Simulation summary

Cu3PAs (space group P-6m2), at 4 GPa; DFT-PBEsol; electronic DOS in a window of about ±0.2 eV centered on the Fermi energy 0.726 states/eV per atom
ZrHfCN (space group R3m); SCAN; electronic DOS in a window of about ±0.2 eV centered on the Fermi energy 0.226 states/eV per atom; Fermi-surface average of v_F 9.010 10⁵ m/s
Se (space group C2/m); SCAN (remark: doubtful: the k-mesh, or the interpolation on it, may be too coarse); electronic DOS in a window of about ±0.2 eV centered on the Fermi energy 0.135 states/eV per atom
Cu (space group Fm-3m); PBE+SOC; electronic DOS in a window of about ±0.2 eV centered on the Fermi energy 0.298 states/eV per atom; Fermi-surface average of v_F 11.27 10⁵ m/s; G_VRH 54.32 GPa; Young's modulus E in the Hill approximation 145.0 GPa; C11 182.2 GPa; C12 128.2 GPa; vs measured: shear modulus 45 GPa (291 K), Young's modulus 117 GPa (hard temper), C11 168.4 GPa (single crystal, 300 K, adiabatic), C12 121 GPa (fcc, single crystal, 298 K)
MoTa (space group Cmmm), biaxial ε_∥ = +0.8%, (001) plane; DFT-PBEsol; electronic DOS in a window of about ±0.2 eV centered on the Fermi energy 0.683 states/eV per atom; Fermi-surface average of v_F 6.862 10⁵ m/s; energy relative to the unstrained structure 2.196 meV atom⁻¹; mean biaxial stress (tension positive) 2.518 GPa
InAuSeTe (space group R3m); BLYP; electronic DOS in a window of about ±0.2 eV centered on the Fermi energy 0.186 states/eV per atom; Fermi-surface average of v_F 2.865 10⁵ m/s
Al2Ga2N3As (space group Cm), biaxial ε_∥ = +3%, (010) plane; revPBE; electronic DOS in a window of about ±0.2 eV centered on the Fermi energy 0.088 states/eV per atom
Co3Ag2 (space group R-3m), constrained to the Ag2Cu3 lattice; DFT (r2SCAN); electronic DOS in a window of about ±0.2 eV centered on the Fermi energy 0.741 states/eV per atom; spin polarisation in the vicinity of the Fermi level -65.65 %; maximum site-projected spin moment 1.986 μB
1T-MoS2 (space group P-3m1); DFT (LDA); electronic DOS in a window of about ±0.2 eV centered on the Fermi energy 0.406 states/eV per atom; ΔE (vs. R3m phase) 275.2 meV atom⁻¹
HgMgSeTe (space group R3m); DFT-PBEsol; electronic DOS in a window of about ±0.2 eV centered on the Fermi energy 0.315 states/eV per atom; Fermi-surface average of v_F 4.455 10⁵ m/s
VCuS2 (space group P-3m1); DFT (r2SCAN) (remark: not the ground state); electronic DOS in a window of about ±0.2 eV centered on the Fermi energy 0.662 states/eV per atom; Fermi-surface average of v_F 1.566 10⁵ m/s; spin polarisation in the vicinity of the Fermi level 99.32 %; maximum site-projected spin moment 1.815 μB
SnCa2PBr3 (space group P4/mmm), +0.75% [100] uniaxial strain; DFT-PBEsol; electronic DOS in a window of about ±0.2 eV centered on the Fermi energy 0.122 states/eV per atom; energy relative to the unstrained structure 0.422 meV atom⁻¹; uniaxial normal stress (compression negative) 0.644 GPa
Cu2PbTiO4 (space group I-4m2), at 20 GPa; DFT-PBE (remark: doubtful); electronic DOS in a window of about ±0.2 eV centered on the Fermi energy 0.233 states/eV per atom
W2CuPt (space group Pmm2), on the lattice of W2IrPt; WC; electronic DOS in a window of about ±0.2 eV centered on the Fermi energy 0.550 states/eV per atom; Fermi-surface average of v_F 3.945 10⁵ m/s
NbWSe2Te2 (space group P-6m2); r²SCAN+D3(BJ); electronic DOS in a window of about ±0.2 eV centered on the Fermi energy 0.693 states/eV per atom
TaSe2, sheet; vdW-DF2; electronic DOS in a window of about ±0.2 eV centered on the Fermi energy 0.975 states/eV per atom
AgMo (space group Cmmm), biaxial ε_∥ = -1%, (100) plane; RPBE; electronic DOS in a window of about ±0.2 eV centered on the Fermi energy 0.729 states/eV per atom; Fermi-surface average of v_F 5.484 10⁵ m/s
ordered NbSe1.5Te0.5, two-dimensional (2D) nanosheet, strained +2% along both in-plane axes; DFT-PBE; electronic DOS in a window of about ±0.2 eV centered on the Fermi energy 0.856 states/eV per atom; energy relative to the unstrained structure 8.199 meV atom⁻¹; average in-plane stress (tensile positive) 1.966 N/m
Hf4Nb (space group P-3m1), at 0.5 GPa; DFT-PBEsol; electronic DOS in a window of about ±0.2 eV centered on the Fermi energy 0.904 states/eV per atom
CSi7 (space group R3); GFN1-xTB (tight binding); electronic DOS in a window of about ±0.2 eV centered on the Fermi energy 0.142 states/eV per atom
RhFeO4, two-dimensional (2D) nanosheet; DFT-PBEsol; electronic DOS in a window of about ±0.2 eV centered on the Fermi energy 0.869 states/eV per atom; spin polarisation in the vicinity of the Fermi level -19.18 %; maximum site-projected spin moment 1.917 μB
RuAl (space group P-6m2), on the lattice of AgAl; DFT-PBEsol; electronic DOS in a window of about ±0.2 eV centered on the Fermi energy 1.044 states/eV per atom; Fermi-surface average of v_F 3.741 10⁵ m/s
ordered In0.5Ga0.5As0.5Sb0.5 (space group R3m), biaxial ε_∥ = -1.5%, (0001) plane; PBE+D3(BJ); electronic DOS in a window of about ±0.2 eV centered on the Fermi energy 0.109 states/eV per atom
SnZnMg6 (space group P4/mmm), constrained to the Mg6HgSn lattice; DFT (LDA); electronic DOS in a window of about ±0.2 eV centered on the Fermi energy 0.404 states/eV per atom
IrRu3 (space group Imm2), biaxial ε_∥ = -0.8%, (100) plane; DFT (LDA); electronic DOS in a window of about ±0.2 eV centered on the Fermi energy 0.767 states/eV per atom; Fermi-surface average of v_F 6.215 10⁵ m/s
AgF (space group Fm-3m), on the lattice of NaF; DFT-PBE (remark: doubtful); electronic DOS in a window of about ±0.2 eV centered on the Fermi energy 0.245 states/eV per atom
rocksalt TiN, at 3 GPa; revPBE; electronic DOS in a window of about ±0.2 eV centered on the Fermi energy 0.428 states/eV per atom; Fermi-surface average of v_F 6.975 10⁵ m/s; polarization-averaged intraband plasma energy 7.636 eV; product of resistivity and electron mean free path, averaged over directions 6.068 10⁻¹⁶ Ω m²; vs measured: TiN (Fm-3m) at ambient pressure: plasma energy 7 eV
Co3RuSi4 (space group R3); DFT (r2SCAN); electronic DOS in a window of about ±0.2 eV centered on the Fermi energy 0.457 states/eV per atom; spin polarisation in the vicinity of the Fermi level -46.11 %; maximum site-projected spin moment 0.566 μB
Cr2Se3 (space group R-3); DFT (LDA); electronic DOS in a window of about ±0.2 eV centered on the Fermi energy 0.191 states/eV per atom; maximum site-projected spin moment 2.434 μB; vs measured: ordered moment 2.6 μB (for Cr, 6.5 K, quoted from the magnetic structure study of Adachi et al.)
ordered Ta0.5Nb0.5Mo0.5W0.5N2 (space group Pmm2); DFT-PBEsol; electronic DOS in a window of about ±0.2 eV centered on the Fermi energy 0.397 states/eV per atom
Cr2In (space group I4/mmm); SCAN; electronic DOS in a window of about ±0.2 eV centered on the Fermi energy 0.724 states/eV per atom; Fermi-surface average of v_F 3.652 10⁵ m/s
V2Ti2CN (space group I-4m2); DFT-PBEsol; electronic DOS in a window of about ±0.2 eV centered on the Fermi energy 0.607 states/eV per atom